Simulation summary

Calculations on delafossite CuAlO2 (space group R-3m) (+1% biaxial strain in the (10-10) plane) with r2SCAN+rVV10 yield a computed band gap of 2.12 eV.

Calculations on PdSnSb (space group F-43m) (on the lattice of NiSnSb) with SCAN yield a computed band gap of 0.00 eV.

Calculations on TiCu4S4 (space group I-42m, #121) with PBEsol yield a computed band gap of 1.39 eV.

With LDA, we obtain for AlCu2Ru (space group F-43m, #216) a computed band gap of 0.00 eV.

With LDA, we obtain for Ga5Al3As8 (space group Amm2) a computed band gap of 0.77 eV.

With PBE0, we obtain for Zn3Hg2S2Se3 (space group R3m, #160) a computed band gap of 1.40 eV.

Calculations on Sr2OI2 (space group Ibam) (+2% biaxial strain in the (100) plane, other dimensions held) with HSEsol+SOC yield a computed band gap of 3.93 eV.

With HSE06, we obtain for AlInP2 (space group Pmn21) a computed band gap of 2.28 eV. As measured, Al0.5In0.5P (alloy, F-43m) has a smallest direct gap of 2.69 eV (film, 5 K).

Calculations on Co2Si3 (space group P-3m1, #164) with HSE06 yield a computed band gap of 0.00 eV.

Calculations on NbTaSi (space group Fmmm, #69) with HSE06 yield a computed band gap of 0.00 eV.

Calculations on CaBaGe4O10 (space group P1, #1) with HSE06 yield a computed band gap of 4.20 eV.

With HISS, we obtain for Pb2MgSnSe4 (space group P2/m) (+0.75% uniaxial strain along [010]) a computed band gap of 0.28 eV.

With MS-PBEl, we obtain for NbTi2Si2 (space group P4/mbm, #127) a computed band gap of 0.00 eV.

With HSE06, we obtain for ordered Sn0.2Ge0.8 (space group R3m, #160) (-0.8% [0001] uniaxial strain) a computed band gap of 0.00 eV.

Calculations on Cd2Zn5O7 (space group R3m) (on the lattice of Mg2Zn5O7) with HSE06 yield a computed band gap of 1.21 eV.

With HSE06+D3(BJ), we obtain for NbHf2Se2Te4 (space group P3m1, #156) (+1% [11-20] uniaxial strain) a computed band gap of 0.00 eV.